Q: What does GW (G0W0@PBE) give for NaYF4 (R-3m, #166)?
A: The calculated minimum direct band gap is 10.16 eV.

Task: estimate the HSE06@PBE result for ordered Al0.25Ga0.75P (P-43m, #215) (+1.5% isotropic strain within the (001) plane).
Answer: calculated minimum direct band gap 2.100 eV

Measurements on ZrSe2 (P-3m1) find a smallest direct gap of 1.61 eV.
Task: estimate the r2SCAN+D3(BJ) result for 1T-ZrSe2 (P-3m1, #164).
Answer: calculated minimum direct band gap 1.336 eV

Q: What does DFT (PBE) give for Ca2ZrPbO6 (P4/mmm, #123)?
A: The calculated minimum direct band gap is 2.098 eV.

Experiment gives PbHfO3 (perovskite, Pbam) at ambient pressure a band gap of 3.4 eV (optical measurement).
Q: What does DFT (PBE) give for cubic perovskite PbHfO3 (external pressure of 6 GPa)?
A: The calculated minimum direct band gap is 2.492 eV.

Q: What does HSE06@PBE give for Pb2ZrSnO6 (R3m)?
A: The calculated minimum direct band gap is 4.085 eV.

Q: What does RPBE give for Ba2LaTaO6 (C2/m, #12) ((001)-plane biaxial strain: +2%, cell clamped out of plane)?
A: The calculated minimum direct band gap is 3.697 eV.

In experiments on InP (P63mc), the band gap is 1.42 eV (nanostructure, 300 K, photoluminescence).
Q: What does hybrid DFT (HSE06) give for InP (P63mc, #186) (fixed InAs cell)?
A: The calculated minimum direct band gap is 0.608 eV.

Q: What does GW (G0W0@PBE) give for antifluorite Li2S (Fm-3m)?
A: The calculated minimum direct band gap is 6.204 eV.

Experimentally, unstrained As2Se3 (phase not stated) has a smallest direct gap of 2.0 eV (single crystal, 300 K, optical absorption).
Task: estimate the DFT (LDA) result for As2Se3 (C2/m, #12) (-2% isotropic strain within the (100) plane).
Answer: calculated minimum direct band gap 0.428 eV

Q: What does HSE06@PBE give for AlNbO4 (Cmmm) (-1% biaxial strain in the (001) plane)?
A: The calculated minimum direct band gap is 3.439 eV.

Task: estimate the vdW-DF-cx result for a sheet of GeSb2Se4 (under an in-plane biaxial strain of -1.6%).
Answer: calculated minimum direct band gap 0.535 eV

As measured, unstrained PbI2 (P-3m1) has a band gap of 2.4 eV (approximate).
Q: What does GW (G0W0@LDA) give for 2H-PbI2 (P-3m1, #164) (-1.5% isotropic strain within the (0001) plane)?
A: The calculated minimum direct band gap is 3.123 eV.

Task: estimate the HSE06@PBE result for SiGe (P3m1) (+1.5% uniaxial strain along [0001], other dimensions held).
Answer: calculated minimum direct band gap 1.098 eV

Task: estimate the PBE0 result for InAl2Sb3 (I-4m2).
Answer: calculated minimum direct band gap 2.044 eV

Task: estimate the DFT (PBEsol) result for GeS2-II ((110)-plane biaxial strain: -1.5%, cell clamped out of plane).
Answer: calculated minimum direct band gap 2.552 eV

Task: estimate the GW (G0W0@PBE) result for ordered Ge0.5Si0.5O2 (Cmmm, #65) (-1.5% isotropic strain within the (001) plane).
Answer: calculated minimum direct band gap 5.816 eV

Q: What does HSE06@PBE give for LiLaW2Se8 (I-4, #82)?
A: The calculated minimum direct band gap is 1.175 eV.

Task: estimate the B3LYP result for ordered Ba0.5Ca0.5TiO3 (Imm2, #44).
Answer: calculated minimum direct band gap 4.069 eV

Experiment gives unstrained BaZrO3 (cubic perovskite, Pm-3m) a smallest direct gap of 5.3 eV (Gamma-Gamma).
Q: What does PBE0@PBE give for cubic BaZrO3 (Pm-3m) (+2.4% uniaxial strain along [111], other dimensions held)?
A: The calculated minimum direct band gap is 5.885 eV.

Q: What does HSE06@PBE give for Mg2LaTaO6 (R-3, #148) (-2% isotropic strain within the (0001) plane)?
A: The calculated minimum direct band gap is 6.351 eV.

Task: estimate the PBE0@PBE result for CaZn3O4 (Pm).
Answer: calculated minimum direct band gap 3.638 eV

Q: What does DFT (PBEsol) give for LiInO2 (P-6m2, #187) (at 4 GPa, starting from the P3m1 structure)?
A: The calculated minimum direct band gap is 0.919 eV.

Q: What does HSE06@PBE give for a sheet of HfSnS4?
A: The calculated minimum direct band gap is 1.851 eV.